DFT results

Task: estimate the SCAN result for orthorhombic HgBaSe2 (Pmc2_1).
Answer: heat of formation -1.33 eV per atom

Q: What does PBE+D3 give for tetragonal SnTiRh2 (I4/mmm)?
A: The heat of formation is -0.77 eV per atom.

Task: estimate the LDA result for monoclinic EuK2GeSe5 (P2_1/c).
Answer: heat of formation -1.06 eV per atom

Q: What does HSE06 give for eta-Sn4Au (Ccce)?
A: The heat of formation is -0.01 eV per atom.
As measured, Sn4Au (Aea2) has a formation enthalpy of -39.5 kJ/mol (by solution calorimetry).

Task: estimate the PBE+D3 result for trigonal In2Zn3S6 (P3m1).
Answer: heat of formation -0.66 eV per atom

Task: estimate the HSEsol result for monoclinic CuBa2TeO6 (C2/m).
Answer: heat of formation -1.95 eV per atom

Task: estimate the rev-vdW-DF2 result for KTaO3 (Pm-3m).
Answer: heat of formation -2.85 eV per atom
In experiments on KTaO3 (Pm-3m), the formation enthalpy is -1408 kJ/mol (perovskite, powder, calorimetry).

Task: estimate the revPBE result for orthorhombic PbFeO4B (Pnma).
Answer: heat of formation -1.54 eV per atom

Q: What does r2SCAN0 give for half-Heusler CoZrSb (F-43m)?
A: The heat of formation is -0.63 eV per atom.

Q: What does r2SCAN0 give for cubic Ag3Ba4Ge20 (Pm-3n)?
A: The heat of formation is -0.29 eV per atom.

Q: What does RPBE give for cubic Mn3Si (Fm-3m)?
A: The heat of formation is -0.31 eV per atom.
Experimentally, it has a formation enthalpy of -137 kJ/mol (298 K).

Task: estimate the vdW-DF3-opt2 result for rocksalt YbS (Fm-3m).
Answer: heat of formation -2.26 eV per atom
When YbS (Fm-3m) is measured, the formation enthalpy is -97.9 kcal/mol (298 K).